Computed values

Q: What does PET-OMAD-S (machine-learned potential) give for orthorhombic In4SbBi3 in Pmma (ordered Pmma structure with 25% unlike-atom pairs)?
A: The ΔE vs. I4mm order is -1.103 meV/atom.

Q: What does rev-vdW-DF2 give for rock-salt SnS in Fm-3m?
A: The atomic volume is 24.5 Å3/atom.
In the lab, it shows a volume of 24.39 Å³/atom (diffraction).

Q: What does HSE06@PBE give for monoclinic Ge5Si9 in C2?
A: The calculated minimum direct band gap is 1.497 eV.

Q: What does HSEsol give for monoclinic indium gallium aluminum arsenide (InGa3AlAs5) in C2 (ordered C2 structure with 50% unlike-atom pairs)?
A: The calculated band gap E_g is 1.24 eV.

Task: estimate the DFT (PBEsol) result for half-Heusler TiCoSb in F-43m (+2.4% axial strain along [110] at fixed cross-section).
Answer: static k value 31.7

Task: estimate the DFT (PBE) result for orthorhombic CuAlSiSe4 in Aem2.
Answer: atomic volume 23.6 Å3/atom

Task: estimate the DFT (LDA) result for orthorhombic yttrium iron cobalt boride (Y2FeCo3B4) in C222 (uniaxially strained by +3.6% along [001]).
Answer: calculated band gap E_g 0.00 eV

Q: What does rSCAN give for a sheet of InSe (+2% uniaxial strain along a shortest lattice vector)?
A: The E_vac − E_CBM is 3.74 eV.

Q: What does DFT (PBEsol) give for CsKSn2Cl6 in P4/mmm?
A: The atomic volume is 33.2 Å3/atom.

Q: What does PET-OMAD-S (machine-learned potential) give for rhombohedral ordered Ge0.75Si0.25S2 in R-3m?
A: The atomic volume is 18.3 Å3/atom.

Task: estimate the DFT (LDA) result for TlAgSe in P4/mmm (at 15 GPa).
Answer: D(E) averaged from about 0.2 eV below to about 0.2 eV above E_F 0.398 states/eV per atom

Task: estimate the DFT (PBEsol) result for Lu2TaNbO8 in P2.
Answer: directionally averaged hole effective mass (harmonic mean) 1.724 m_e

Q: What does PET-OMat-S (machine-learned potential) give for NbCu in R-3m?
A: The elastic stiffness coefficient c11 is 156.0 GPa, the elastic stiffness coefficient c12 is 186.4 GPa, the elastic stiffness coefficient c13 is 94.42 GPa, the elastic stiffness coefficient c33 is 240.6 GPa and the elastic stiffness coefficient c44 is 41.81 GPa.

Task: estimate the DFT (PBEsol) result for cubic SrTiO3 in Pm-3m (at 2 GPa).
Answer: length of lattice vector a 3.882 Å, D_calc 5.207 g/cm^3, average nearest-neighbour interatomic distance 2.102 Å, shortest Ti–neighbor distance in the first coordination shell 1.941 Å, longest center-to-vertex distance in the Ti coordination polyhedron 1.941 Å and ΔV/V_0 -1.045 %
When SrTiO3 (Pm-3m) at ambient pressure is measured, the density is 5.13 g/cm³ (synthetic). When SrTiO3 (cubic perovskite, Pm-3m) at ambient pressure is measured, a = 3.905 Å (bulk).

Task: estimate the HSE06@PBE result for CdZnSeTe in R3m (+0.5% uniaxial strain along [1-100]).
Answer: calculated band gap E_g 1.51 eV

Q: What does PET-OMat-S (machine-learned potential) give for PtCuIr in F-43m?
A: The formation energy from the elements is 0.56 eV per atom.

Task: estimate the AM05 result for triclinic yttrium scandium niobium oxide (YScNb2O8) in P1 (uniaxially strained by -0.5% along [010]).
Answer: calculated minimum direct band gap 2.858 eV

Task: estimate the DFT (PBEsol) result for tetragonal vanadium molybdenum silicide (VMo4Si10) in I4/mmm.
Answer: formation energy from the elements -0.59 eV per atom

Q: What does MACE-MPA-0 (machine-learned potential) give for NbZrSi2O8 in I-4m2?
A: The bulk modulus B is 197 GPa.

Q: What does DFT (PBE) give for monoclinic HfSiN2O in Cm?
A: The conduction-band effective mass is 1.07 m_e.

Q: What does rSCAN give for orthorhombic strontium gallium selenide (SrGa2Se4) in Cccm?
A: The conduction-band effective mass is 0.37 m_e.

Task: estimate the SevenNet-l3i5 (machine-learned potential) result for rhombohedral AlBN2 in R3m ((0001) biaxial strain, ε = -1%).
Answer: atomic volume 8.2 Å3/atom

Task: estimate the HSEsol result for rhombohedral indium gallium zinc oxide (InGaZnO4) in R3m ((0001) biaxial strain, ε = +1.6%).
Answer: calculated minimum direct band gap 2.660 eV
Experimentally, unstrained InGaZnO4 (R-3m) has a band gap of 3.5 eV (single crystal).

Task: estimate the optB86b-vdW result for tetragonal rhenium germanide (ReGe2) in I4/mmm.
Answer: atomic volume 15.3 Å3/atom

Q: What does HSE06@PBE give for InGa5N6 in R3 (+1.6% biaxial strain in the (11-20) plane)?
A: The calculated band gap E_g is 2.07 eV.

Task: estimate the MACE-MPA-0 (machine-learned potential) result for Sc2BiAl3O9 in Cmmm.
Answer: atomic volume 10.3 Å3/atom

Q: What does EAM (force field) give for tetragonal Co2PtPd intermetallic in P4mm ((110) biaxial strain, ε = -3.6%)?
A: The average in-plane stress (tensile positive) is -8.520 GPa.

Q: What does SevenNet-0 (machine-learned potential) give for cubic ErAgSn intermetallic in F-43m?
A: The isotropic shear modulus μ (Hill approximation) is 18.31 GPa, the E_Hill is 50.69 GPa, the elastic stiffness coefficient c11 is 92.91 GPa, the elastic stiffness coefficient c12 is 62.62 GPa, the elastic stiffness coefficient c44 is 20.79 GPa and the ν_VRH is 0.384.

Q: What does WC give for monoclinic lanthanum lutetium niobium oxide (LaLuNb2O8) in C2?
A: The calculated band gap E_g is 3.66 eV.

Task: estimate the PET-OMat-S (machine-learned potential) result for hexagonal zirconium silver antimonide (Zr5AgSb3) in P63/mcm (uniaxially strained by +0.8% along [11-20]).
Answer: atomic volume 21.7 Å3/atom

Q: What does DFT (PBEsol) give for orthorhombic iron nickel boride (Fe7NiB4) in Amm2 (at 2.5 GPa)?
A: The D(E) averaged from about 0.4 eV below to about 0.4 eV above E_F is 0.792 states/eV per atom, the degree of spin polarisation around E_F is -17.73 % and the maximum atom-resolved spin moment is 2.016 Bohr magnetons.

Q: What does DFT (PBEsol) give for rhombohedral ruthenium cobalt silicide (RuCoSi4) in R-3m (at 4 GPa)?
A: The ΔV/V_0 is -1.994 %.